DFT results

Experiment gives PbTiO3 (P4mm) a volume of 12.62 Å³/atom (298 K, diffraction). We ran MACE-MPA-0+D3(BJ) (machine-learned potential) on cubic perovskite PbTiO₃ (initialized in Pm-3m symmetry) and found that its volume is 12.3 Å³/atom.
We ran DFT-r2SCAN on the zirconium chromium nitride Zr₄CrN₅ (I4/m) and found that its volumetric mass density is 6.957 g cm⁻³, its mean nearest-neighbor separation is 2.214 Å, its a-axis lattice constant is 7.145 Å, its c-axis lattice parameter is 4.553 Å and its average of the 6 shortest interatomic distances from the Zr site is 2.279 Å.
We ran DFT-r2SCAN on the lithium oxide Li₂O (Fm3̄m) (under biaxial strain of +1.6% in the (111) plane) and found that its calculated lowest direct bandgap is 5.697 eV.
When InSb3Se3Te3 (Cm) is calculated with DFT (LDA) (remark: doubtful: it includes the strain energy of another functional's geometry), the E_f is -0.15 eV atom⁻¹.
We ran PET-OMAD-S (machine-learned potential) on TaGeSi (I4mm) (+1.5% biaxial strain in the (001) plane) and found that its volume is 15.5 Å³/atom.
When the zirconium niobium carbide Zr₂Nb₄C₃ (P3̄m1) is calculated with PW91 (remark: doubtful: it includes the strain energy of another functional's geometry), the E_f is -0.58 eV atom⁻¹.
We ran PET-OMat-S (machine-learned potential) on the hafnium molybdenum nitride HfMoN₂ (P3̄m1) (ordered P3̄m1 structure with 8% unlike-atom pairs) and found that its polycrystalline transverse sound velocity is 3.545 km s⁻¹ and its Debye temperature from elastic constants is 527.3 K.
When PbZnGeSe₄ (I4̄) (lattice parameters set to PbZnSiSe₄ values) is calculated with DFT-r2SCAN, the m_h* (harmonic average over directions) is 0.925 m₀.
When Ga₂Al₂SiO₈ (Cm) is calculated with DFT-PBEsol, the m_h* (harmonic average over directions) is 3.563 m₀.
We ran PET-OMAD-S (machine-learned potential) on the potassium copper antimonide K₂CuSb (Cmcm) (under biaxial strain of +2% in the (001) plane) and found that its volume is 32.0 Å³/atom.
When Si₅Ge₇N₁₆ (P1) is calculated with DFT-PBE, the calculated band gap E_g is 3.04 eV.
Experiment gives Sn2Sb2Se5 (phase not stated) a formation enthalpy of -338.6 kJ/mol (298 K, EMF). We ran SevenNet-0 (machine-learned potential) on Sn₂Sb₂Se₅ (Cm) and found that its E_f is -0.32 eV atom⁻¹.